[r2SCAN+rVV10] KLaMnO6W (No. 11): average volume per atom = 12.8 Å³/atom
[r2SCAN+rVV10] TlAgHgSe3 (Cm): average volume per atom = 28.8 Å³/atom
[r2SCAN meta-GGA] CoH6LiMg (No. 129): average volume per atom = 7.2 Å³/atom
[r2SCAN+U] LiCo2F6 (P42nm): average volume per atom = 10.8 Å³/atom
[r2SCAN+rVV10] Sr2C6(CO3)Cl2 (Amm2): average volume per atom = 15.8 Å³/atom
[r2SCAN+U] F6FeLiMn (No. 4): average volume per atom = 11.9 Å³/atom
[DFT (PBE)] PrRuSi (No. 129): average volume per atom = 21.1 Å³/atom; vs experiment: volume = 20.15 Å³/atom (diffraction)
[r2SCAN meta-GGA] LiO4TiV (No. 91): average volume per atom = 10.3 Å³/atom
[r2SCAN meta-GGA] As2Mn3Ni3Sb (No. 156): average volume per atom = 15.5 Å³/atom
[DFT (PBE)] tetragonal Ruddlesden-Popper Hf2O7Sr3: average volume per atom = 15.0 Å³/atom
[r2SCAN+rVV10] potassium bromate (KBrO3) (No. 160): average volume per atom = 16.2 Å³/atom; vs experiment: volume = 16.95 Å³/atom (diffraction)
[HSE06 hybrid DFT] BrCd4CsS4 (No. 156): average volume per atom = 28.5 Å³/atom
[r2SCAN+U] CoCu4O5 (No. 15): average volume per atom = 10.9 Å³/atom
[r2SCANh] rock-salt ZnO (Fm-3m): average volume per atom = 9.6 Å³/atom; vs experiment: ZnO (P63mc): volume = 11.90 Å³/atom (293 K, diffraction)
[DFT (PBEsol)] As2K2Rh (No. 63): average volume per atom = 26.3 Å³/atom
[DFT (PBE)] BaSe3 (P-421m): average volume per atom = 29.2 Å³/atom; vs experiment: volume = 28.15 Å³/atom (diffraction)
[r2SCAN meta-GGA] AlLa2LuO6 (No. 148): average volume per atom = 12.7 Å³/atom
[r2SCAN meta-GGA] AlCe2Ni2 (No. 127): average volume per atom = 19.1 Å³/atom
[HSE06+D3] Cd2I6Sr (No. 164): average volume per atom = 36.6 Å³/atom
[r2SCAN+U] F18Mn4Rb7 (No. 160): average volume per atom = 21.3 Å³/atom
[r2SCAN meta-GGA] copper diselenite (CuSe2O5) (No. 15): average volume per atom = 14.2 Å³/atom; vs experiment: volume = 13.97 Å³/atom (292 K, diffraction)
[r2SCAN meta-GGA] HgInPd2 (No. 221): average volume per atom = 17.4 Å³/atom
[r2SCAN meta-GGA] Cs2P4SiZn3 (No. 21): average volume per atom = 23.9 Å³/atom
[DFT (PBE)] iodine (I) (No. 139): average volume per atom = 48.2 Å³/atom; vs experiment: I (Cmce): volume = 42.63 Å³/atom (diffraction)
[DFT (PBE)] Cs6Pd2Pt (No. 189): average volume per atom = 44.5 Å³/atom
[DFT (PBE)] Ni2In-type CoGeMn: average volume per atom = 12.4 Å³/atom
[DFT (PBEsol)] BaAgP (I41md): average volume per atom = 24.9 Å³/atom; vs experiment: BaAgP (P63/mmc): volume = 25.76 Å³/atom (diffraction)
[r2SCAN meta-GGA] S6ScZr3 (No. 12): average volume per atom = 20.7 Å³/atom
[r2SCAN meta-GGA] thallium(I) orthovanadate (Tl3VO4) (No. 121): average volume per atom = 20.9 Å³/atom
[r2SCAN meta-GGA] Li4Mo3O8 (No. 8): average volume per atom = 9.6 Å³/atom
[r2SCAN meta-GGA] NiFe2CrO6 (R3): average volume per atom = 9.7 Å³/atom
[DFT (PBE)] γ-BeCu: average volume per atom = 9.8 Å³/atom; vs experiment: volume = 9.82 Å³/atom (diffraction)